{"formula": "CuCd", "sg": "Pm-3m", "case": "biaxially strained by +0.5% in the (001) plane", "xc": "PBEsol", "remark": "without LO-TO splitting", "highest optical phonon frequency at Γ [cm-1]": 168}
{"formula": "HfZrSnSe6", "sg": "P3m1", "xc": "GLLB-SC", "me* [m_e]": 0.45}
{"formula": "WMn2Al", "sg": "Fm-3m", "xc": "PBE", "ρ [g cm⁻³]": 10.41, "average nearest-neighbor distance [Å]": 2.552, "lattice parameter along the a axis [Å]": 5.893, "Mn-site bond length averaged over the 8 nearest neighbours [Å]": 2.552}
{"formula": "TaCo2", "sg": "Fd-3m", "case": "biaxially strained by -1% in the (111) plane", "xc": "r²SCAN", "D(E) averaged from about 0.2 eV below to about 0.2 eV above EF [states/eV per atom]": 0.870, "degree of spin polarisation around EF [%]": 11.44, "maximum atom-resolved spin moment [μ_B]": 1.424}
{"formula": "CaHfNi2C2", "sg": "P-4m2", "case": "-1% biaxial strain in the (001) plane", "xc": "r²SCAN", "D(E) averaged from about 0.2 eV below to about 0.2 eV above EF [states/eV per atom]": 0.397}
{"formula": "CsMnBO3", "sg": "P2_13", "xc": "PBE+U", "maximum atom-resolved spin moment [μ_B]": 4.620}
{"formula": "HfNF", "sg": "F-43m", "case": "uniaxial strain ε = -2.4% along [111]", "xc": "PET-MAD-S 1.6+D3(BJ) (machine-learned potential)", "volume per atom [Å³/atom]": 11.2}
{"formula": "cesium cadmium bromide (CsCdBr3)", "sg": "P6_3/mmc", "case": "uniaxial [0001] strain of +1%, laterally clamped", "xc": "PBE0", "calculated direct gap Eg,dir [eV]": 4.655, "measured": "unstrained CsCdBr3 (P63/mmc): optical gap = 4.1 eV (experimental value quoted from earlier work)"}
{"formula": "ReSSe", "sg": "P-1", "case": "+2% biaxial strain in the (001) plane", "xc": "PBE+D3(BJ)", "harmonic average of the effective mass of holes over crystal directions [m_e]": 0.740, "ΔE vs. the undeformed cell [meV per atom]": 12.18, "direction-averaged in-plane stress σip (positive for tension) [GPa]": 5.053}
{"formula": "AgLi7O4", "sg": "Cm", "xc": "rev-vdW-DF2", "remark": "doubtful", "harmonic average of the effective mass of holes over crystal directions [m_e]": 5.115}
{"formula": "TiMoS4", "sg": "P-6m2", "case": "biaxially strained by -3% in the (0001) plane", "xc": "r2SCAN+D3(BJ)", "volume per atom [Å³/atom]": 17.5}
{"formula": "hcp Fe", "sg": "P63/mmc", "case": "+1.5% uniaxial strain along [11-20]", "xc": "EAM (force field)", "ΔE vs. the undeformed cell [meV per atom]": 0.368, "uniaxial stress σ (positive in tension) [GPa]": 0.747}
{"formula": "HfTaC2", "sg": "P4/mmm", "xc": "PBEsol", "D(E) averaged from about 0.2 eV below to about 0.2 eV above EF [states/eV per atom]": 0.268, "average Fermi velocity [10⁵ m/s]": 8.022, "shear modulus (VRH average) [GPa]": 217.3, "E_VRH [GPa]": 525.4, "second-order elastic constant C11 [GPa]": 575.5, "second-order elastic constant C12 [GPa]": 204.6, "measured": "HfTaC2 (alloy, Fm-3m): Young's modulus = 549 GPa (95.7% dense)"}
{"formula": "FeCo2NiB2", "sg": "Fmm2", "case": "-3% biaxial strain parallel to (100), zero out-of-plane strain", "xc": "PBE", "net magnetic moment μ [μB/atom]": 0.59}
{"formula": "Nb6CP5", "sg": "P2/m", "xc": "PET-OMat-S (machine-learned potential)", "bulk modulus [GPa]": 169}
{"formula": "PtNi3SiGe3", "sg": "Pm", "xc": "r²SCAN", "E_f [eV per atom]": -0.36}
{"formula": "YVCoAu", "sg": "Amm2", "case": "under an applied pressure of 5 GPa", "xc": "PBE", "D(E) averaged from about 0.2 eV below to about 0.2 eV above EF [states/eV per atom]": 0.702, "average Fermi velocity [10⁵ m/s]": 2.267}
{"formula": "TaSiC2", "sg": "P63mc", "xc": "MACE-MPA-0 (machine-learned potential)", "shear modulus (VRH average) [GPa]": 49.43, "E_VRH [GPa]": 134.8, "second-order elastic constant C11 [GPa]": 244.8, "second-order elastic constant C12 [GPa]": 108.2, "second-order elastic constant C13 [GPa]": 139.3, "second-order elastic constant C33 [GPa]": 225.2}
{"formula": "GeSnI4", "case": "two-dimensional crystal, biaxial in-plane strain ε = -0.75%", "xc": "PBE", "me* [m_e]": 0.26}
{"formula": "Mg3ZnO4", "sg": "R-3m", "case": "biaxially strained by -2% in the (0001) plane", "xc": "rigid-ion Morse (force field)", "ΔE vs. the undeformed cell [meV per atom]": 8.824, "direction-averaged in-plane stress σip (positive for tension) [GPa]": -7.774}
{"formula": "Ga2Al2SbPAs2", "sg": "Aem2", "xc": "PBEsol", "harmonic average of the effective mass of holes over crystal directions [m_e]": 0.163}
{"formula": "YSc2N3", "sg": "P-3m1", "case": "biaxially strained by -2.4% in the (0001) plane", "xc": "SCAN", "calculated direct gap Eg,dir [eV]": 1.007}
{"formula": "PtCu2Al3", "sg": "P4/mmm", "xc": "MACE-MPA-0 (machine-learned potential)", "remark": "without LO-TO splitting", "highest optical phonon frequency at Γ [cm-1]": 330}
{"formula": "Fe12As3P4", "sg": "P-6", "xc": "PBE", "E_f [eV per atom]": -0.29}